chalcopyrite AgGaSe2 (I-42d), (110) surface, 4.2 Å film / GGA-PBE (remark: doubtful: it includes the strain energy of another functional's geometry) / surface energy: 0.19 J/m²
PNbS4 (I-4), (100) surface, 11.3 Å film / GGA-PBEsol (remark: doubtful: the cells may differ in a second way, such as a distortion that only some of them made, so their differences needn't come from the stated change) / electron affinity: 5.38 eV
Al2SeS, sheet / GGA-PBEsol / ionization potential: 6.06 eV
HfNbN2 (P-6m2) / GGA-PBE / lattice constant a: 3.049 Å / lattice constant c: 5.551 Å
SnSiGe4N8 (Pm, no. 6) / PET-OMAD-S (machine-learned potential) / volume: 12.5 Å³ per atom
(010) TiWAl4 surface (Amm2, no. 38), thickness t = 3.9 Å / GGA-PBE / density of states within about 0.2 eV of the Fermi level: 0.844 states/eV per atom
YAl2N3 (P2_1/m, no. 11), carbon substituting for nitrogen (next to 3 Al and 3 Y), substituted fraction x = 1/12 / r²SCAN / lattice constant a: 5.670 Å / lattice constant b: 3.049 Å / lattice constant c: 7.582 Å / mean distance from the doped site to its 6 nearest neighbours: 2.267 Å / change in volume per atom: 1.153 %
TiW3 (C2/m), (100) surface, 13.4 Å film / LDA (remark: doubtful: it includes the strain energy of another functional's geometry) / surface energy: 3.51 J/m²
BaZn2P2 (I4/mmm), (100) surface, 4.0 Å film / AM05 / electron affinity: 2.08 eV
(111) K2PdCl6 surface (Fm-3m, no. 225), thickness t = 23.0 Å / GGA-PBE / surface energy: 0.06 J/m²
(10-10) Hf3CN2 surface (P-3m1, no. 164), thickness t = 5.6 Å / GGA-PBE / work function: 3.84 eV
KAgBr2 (P-3m1, no. 164) / PW91 / lowest optical phonon at the zone centre (negative if imaginary): 56.43 cm⁻¹
TiPdZn2 (P4/mmm), (110) surface, 6.4 Å film / GGA-PBEsol / work function: 4.51 eV
MoReS4 (Pm, no. 6), sheet, number of layers: 2 / LDA / density of states within about 0.2 eV of the Fermi level: 0.478 states/eV per atom
HfZr2TiO8 (I-42m, no. 121) / GGA-PBEsol / mean electronic relative permittivity: 5.680 / long-wavelength refractive index (mean over directions): 2.383 / birefringence (extraordinary less ordinary index): -0.148
(110) α-CuInSe2 surface, thickness t = 8.2 Å / LDA / ionization potential: 5.19 eV [observed: CuInSe2 (I-42d): ionisation energy 5.65 eV (single crystal, (011) face, photoelectron spectroscopy)]
Cr2Se2Te (R3m, no. 160) / TPSS / largest spin moment on one atom: 3.080 μB
Ba2CaMoO6 (I4/m, no. 87), neutral barium vacancy, cell size N_atoms = 30 / r²SCAN / calculated widest gap near the Fermi level: 1.942 eV / calculated gap between filled and empty levels: 0.390 eV
ordered Mg0.5Zn0.5O (Cm, no. 8) / GGA-PBE / lattice constant a: 10.81 Å / lattice constant b: 3.274 Å / lattice constant c: 11.29 Å
scotlandite (PbSO3), (010) face, thickness t = 10.6 Å / r2SCAN+rVV10 / ionization potential: 6.33 eV
Ga3As2Sb (P3m1, no. 156), neutral fluorine at an interstitial site, cell size N_atoms = 36 / GGA-PBE / calculated gap between filled and empty levels: 0.000 eV
In3GaTe2Se2 (P3m1, no. 156), chlorine substituting for selenium (next to 3 Ga), substituted fraction x = 1/8 / PBE+D3(BJ) (remark: doubtful) / substitution energy: 0.15 eV
(100) FeB-type YPt surface (Pnma, no. 62), thickness t = 10.4 Å / GGA-PBEsol / work function: 2.57 eV
MoSeTe (P6_3mc, no. 186), sheet, 1-layer slab / PBE+D3(BJ) / mean distance to the nearest neighbour: 2.600 Å / height between the outermost atoms: 3.499 Å / lattice constant a: 3.392 Å
(11-20) InGaZnO4 surface (R3m, no. 160), thickness t = 8.3 Å / vdW-DF2 / calculated smallest direct gap: 1.598 eV [observed: bulk InGaZnO4 (R-3m): band gap 3.27 eV (powder, optical gap)]
SnGeBi4Te8 (Cm, no. 8) / r2SCAN+D3(BJ) / mean spacing of the layers: 14.22 Å
CaAu2Cd (Fm-3m, no. 225) / PET-MAD-S 1.6 (machine-learned potential) / volume: 21.3 Å³ per atom
HfZrSiGeO8 (I-4, no. 82) / LDA (remark: doubtful: it includes the strain energy of another functional's geometry) / energy of mixing from HfZrGe2O8 and HfZrSi2O8 in the I-4 structure: 5.779 meV/atom
TiWC (P3m1, no. 156) / PET-OMAD-S (machine-learned potential) / bulk modulus: 229 GPa
IrO2, sheet / r²SCAN / work function: 6.66 eV
C54 TiSi2 (Fddd), (001) surface, 6.4 Å film / LDA (remark: doubtful: it includes the strain energy of another functional's geometry) / surface energy: 2.28 J/m²
PbSiC2 (R3m, no. 160), bismuth substituting for lead, 25% Bi-doped, at a (0001) biaxial strain of -1% (ordered structure's axes) / GGA-PBE / lattice constant a: 3.384 Å / lattice constant c: 17.42 Å / mean distance from the doped site to its 4 nearest neighbours: 2.285 Å / change in volume per atom: 2.015 %